- rhombohedral MoW3 (space group No. 166), +3.6% (11-20) biaxial strain: PBE volume 16.7 Å³ per atom
- MgCl2 (space group P42/mnm), +2% biaxial strain in the (001) plane: PBE (remark: without LO-TO splitting) highest zone-center phonon 317 cm⁻¹
- orthorhombic PtIrGe2 (space group No. 31), under 9 GPa: r2SCAN volume 15.2 Å³ per atom
- orthorhombic Ti4ZrN5 (space group No. 71), +1% (001) biaxial strain: PBE volume 10.3 Å³ per atom
- trigonal GaCaGeH (space group No. 156), +2% (0001) biaxial strain: PBEsol (remark: doubtful: the gap is so narrow that the bands may be crossed or inverted) theoretical band gap 0.14 eV
- monoclinic ZrHfSi2O8 (space group No. 3): r2SCAN mean distance from the Si site to its 6 nearest neighbours 1.850 Å
- hcp Ru, -3% (10-10) biaxial strain: GFN1-xTB (tight binding) volume 13.5 Å³ per atom; vs observed: unstrained Ru (P63/mmc): volume = 13.57 Å³/atom (diffraction)
- rhombohedral C3Si (space group No. 160): HSE06 theoretical band gap 2.40 eV